Simulation summary

| compound | symmetry | system | theory | result | observed |
|---|---|---|---|---|---|
| MnAu2SiO4 | Pc, monoclinic | - | PBE+U | lattice constant a 5.956 Å; lattice constant b 6.528 Å; lattice constant c 8.542 Å; β of the conventional cell 131.1 ° | - |
| W3Mo3B2P2 | Amm2 | - | PBEsol | lattice constant a 3.071 Å; lattice constant b 9.760 Å; lattice constant c 8.438 Å; density 12.12 g/cm³; mean distance to the nearest neighbour 2.257 Å; shortest distance from W to its first shell of neighbours 2.303 Å | - |
| HfTaV4 | R-3m | - | PBE | lattice constant a 5.085 Å; lattice constant c 25.42 Å; density 9.859 g/cm³; mean distance to the nearest neighbour 2.670 Å; shortest distance from V to its first shell of neighbours 2.511 Å; longest distance from V to its first shell of neighbours 3.146 Å | - |
| GeSc4Te7 | P-3m1, trigonal | (0001) plane strained biaxially by -0.8% | rev-vdW-DF2 | lattice constant a 4.095 Å; lattice constant c 23.85 Å; density 5.493 g/cm³; mean distance to the nearest neighbour 2.880 Å; shortest distance from Te to its first shell of neighbours 2.830 Å; longest distance from Te to its first shell of neighbours 3.043 Å | - |
| Mn2Sr2Ba2O7 | P21/c, monoclinic | - | PBE+U | lattice constant a 7.059 Å; lattice constant b 5.697 Å; lattice constant c 11.16 Å; β of the conventional cell 113.7 ° | - |
| YbMg2SbBi | P3m1 | -2.25% uniaxial strain along [0001] | PBE | lattice constant a 4.742 Å; density 6.336 g/cm³; mean distance to the nearest neighbour 2.971 Å; shortest distance from Mg to its first shell of neighbours 2.892 Å | - |
| Gd2Pd2Ge | Fdd2 | - | PBE+U | lattice constant a 9.839 Å; lattice constant b 15.55 Å; lattice constant c 5.599 Å | - |
| Ti6Mn6B | Fd-3m | - | PBE | lattice constant a 11.18 Å | - |
| cubic diamond (carbon) | - | - | r²SCAN | lattice constant a 3.560 Å; density 3.536 g/cm³; mean distance to the nearest neighbour 1.542 Å; shortest distance from C to another atom 1.542 Å | a = 3.567 Å (diamond, 298 K, recovered after high-pressure laser heating, powder XRD), density = 3.5 g/cm³ (diamond, CVD) |
| Os2P2NCl | Pc | -0.75% uniaxial strain along [010] | LDA | lattice constant a 5.576 Å; lattice constant b 5.556 Å; lattice constant c 5.602 Å; density 10.02 g/cm³; mean distance to the nearest neighbour 2.090 Å; shortest distance from Cl to its first shell of neighbours 2.254 Å | - |
| diamond cubic silicon | Fd-3m, cubic | - | PBE | lattice constant a 5.469 Å; density 2.281 g/cm³; mean distance to the nearest neighbour 2.368 Å | a = 5.43 Å (face-centred cubic), density = 2.33 g/cm³ (bulk) |
| ordered NiGe0.25Si0.75 | R3, rhombohedral | (0001) plane strained biaxially by -0.5% | PBE | lattice constant a 6.406 Å; lattice constant c 8.063 Å; density 6.809 g/cm³; mean distance to the nearest neighbour 2.384 Å; shortest distance from Ge to its first shell of neighbours 2.465 Å; longest distance from Ge to its first shell of neighbours 2.491 Å | - |
| PbI2 (lead iodide) | - | 2D sheet | PBEsol | lattice constant a 4.538 Å; mean distance to the nearest neighbour 3.214 Å; height between the outermost atoms 3.724 Å; shortest distance from Pb to its first shell of neighbours 3.214 Å; longest distance from Pb to its first shell of neighbours 3.214 Å | - |
| MoMn | Cmmm | +0.5% uniaxial strain along [100] | PBEsol | lattice constant a 3.085 Å; lattice constant b 4.225 Å; lattice constant c 4.059 Å; density 9.469 g/cm³; mean distance to the nearest neighbour 2.549 Å; shortest distance from Mn to its first shell of neighbours 2.549 Å | - |
| VP2O7 | P21 | +1.2% biaxial strain in the (100) plane | PBE | lattice constant a 4.826 Å; lattice constant b 8.208 Å; lattice constant c 6.967 Å; density 2.796 g/cm³; mean distance to the nearest neighbour 1.576 Å; shortest distance from P to its first shell of neighbours 1.520 Å | VP2O7 (P21): a = 4.772, b = 7.871, c = 6.862 Å (powder, diffraction, on the paper's own axes) |
| TiPS3 | R-3, rhombohedral | (0001) plane strained biaxially by +2% | PBE+D3(BJ) | lattice constant a 5.979 Å; lattice constant c 17.92 Å; density 3.143 g/cm³; mean distance to the nearest neighbour 2.160 Å; shortest distance from P to its first shell of neighbours 2.076 Å; longest distance from P to its first shell of neighbours 2.205 Å | - |